Simulation summary

crystal & symmetry & case & expt. & functional & remark & result \\
\hline
ordered HfAs$_{0.5}$P$_{0.5}$ & R3m, rhombohedral & neutral missing As atom (v$_\text{As}$), 52-atom cell, μ$_i$ = μ$_i$(pure element) & - & r2SCAN+SOC & doubtful: it includes the strain energy of another functional's geometry & formation energy 3.99 eV \\
Ba6Ni5O15 & R32 & Ca substituting for Ba (8-fold site), 1 in 6 & - & PBEsol+U & - & net spin moment of the cell 2 μB; largest spin moment on one atom 1.679 μB \\
Zn3Al2Se6 & R3 & Bi substituting for Se (site 1 of 4), 1 in 24 & - & DFT-LDA & - & theoretical widest gap near the Fermi level 1.258 eV; theoretical gap between filled and empty levels 0.000 eV \\
α-germanium monosulfide & - & Bi-for-Ge substitution (Bi$_\text{Ge}$), 1 out of 16 & undoped GeS (Pnma): band gap 1.65 eV & HSE & - & theoretical widest gap near the Fermi level 1.055 eV; theoretical gap between filled and empty levels 0.000 eV \\
ScBiSb$_2$S$_3$Te$_3$ & Pm, monoclinic & - & - & TASK & - & theoretical band gap 0.92 eV \\
(110) WAl surface & Fd$\bar{3}$m, cubic & thickness t = 8.8 Å & - & r²SCAN & - & mean distance to the nearest neighbour 2.627 Å; distance between the film's outermost nuclei 6.816 Å; shortest distance between two atoms 2.601 Å \\
pseudobrookite-type magnesium dititanate & - & - & formation enthalpy -2509 kJ/mol (298 K, NIST-JANAF thermochemical tables) & r²SCAN & - & formation energy -3.32 eV/atom \\
(100) AgBiSF$_2$ surface & Cmcm, orthorhombic & thickness t = 3.8 Å & - & r²SCAN & - & ionization potential 6.42 eV \\